Simulation summary

Ga7 N1 P6 in R3m / DFT (PBEsol) / volume: 19 Å³/atom
O5 P1 Ta1 in P4/nmm / HSE06 hybrid DFT / volume: 12 Å³/atom [experiment: O5 P1 Ta1 (P21/c): volume = 14.08 Å³/atom (diffraction)]
Rb2AuH5 in I4mm, +3.6% biaxial strain in the (001) plane / PET-MAD-S 1.6+D3(BJ) (machine-learned potential) / volume: 19 Å³/atom
rock-salt gallium nitride in Fm-3m / HSE06 hybrid DFT / volume: 9 Å³/atom [experiment: GaN (P63mc): volume = 11.52 Å³/atom (diffraction)]
Cu2InSb2 in P-3m1 / r²SCAN+SOC / volume: 22 Å³/atom
wurtz-stannite MgCu₂SiS₄ / DFT (PBEsol) / volume: 18 Å³/atom [experiment: volume = 18.83 Å³/atom (293 K, diffraction)]
GePb2Si2C4Sn in P1 / mBEEF / volume: 16 Å³/atom
S1 Se1 Tl1 Y1 in P-6m2, -3.6% uniaxial strain along [0001] / DFT-LDA / volume: 25 Å³/atom
strontium zinc fluoride SrZnF₅ in C2/c / r2SCAN meta-GGA / volume: 16 Å³/atom
LiCuS in P63/mmc / PET-OMAD-S (machine-learned potential) / volume: 14 Å³/atom
tungsten hafnium sulfide WHfS₄ in P-6m2 / HSE06+D3(BJ) / volume: 19 Å³/atom
intermetallic Zr₂TaRu₆In₃ in Cmmm / HSE12 / volume: 16 Å³/atom
rock-salt cesium fluoride, +1.6% uniaxial strain along [001] / DFT-LDA / volume: 25 Å³/atom [experiment: unstrained CsF (Fm-3m): volume = 27.11 Å³/atom (diffraction)]
potassium yttrium selenide KYSe₂ in R-3m / HISS / volume: 29 Å³/atom
At2 Cd1 in R-3m, at 0.5 GPa / HSE06+D3 / volume: 38 Å³/atom
YRu6P4 in P-6m2 / PET-OMAD-S (machine-learned potential) / volume: 14 Å³/atom
intermetallic Nb₄Mo in I4/m, +1% biaxial strain in the (001) plane / PET-OMAD-S (machine-learned potential) / volume: 17 Å³/atom
RhPt in P4/nmm / MACE-MPA-0 (machine-learned potential) / volume: 15 Å³/atom
NaAlSi in P-6m2 / r2SCAN meta-GGA / volume: 24 Å³/atom [experiment: NaAlSi (P4/nmm): volume = 21.03 Å³/atom (diffraction)]
manganese silicide MnSi₄ in Im-3m / MACE-MPA-0 (machine-learned potential) / volume: 15 Å³/atom
lithium yttrium sulfide LiYS₂ in P4/mmm / PET-OMat-S (machine-learned potential) / volume: 20 Å³/atom
In5SnBiSb2Te in P1 / r2SCAN meta-GGA / volume: 36 Å³/atom
intermetallic Sr₂BaIn in P4mm / DFT-LDA / volume: 42 Å³/atom
KBaSc2O6 in P4/mmm / DFT-LDA / volume: 14 Å³/atom
YNbN2 in P63/mmc / r²SCAN+SOC / volume: 12 Å³/atom
intermetallic Sr₂PtZn in R3m / DFT (PBEsol) / volume: 32 Å³/atom
As2 Au1 In3 Te2 in P-4m2, at 2 GPa / r2SCAN meta-GGA / volume: 30 Å³/atom
strontium silver nitride Sr₄Ag₂N in I4/mmm / r²SCAN+SOC / volume: 31 Å³/atom
ordered InP₀.₅Sb₀.₅ in R3m / vdW-DF-cx / volume: 30 Å³/atom
BaTa2F6 in P-31m / SevenNet-l3i5 (machine-learned potential) / volume: 16 Å³/atom
titanium ruthenium telluride TiRuTe in F-43m / BLYP / volume: 20 Å³/atom
BeHg3S2Te2 in R3m / HSEsol / volume: 26 Å³/atom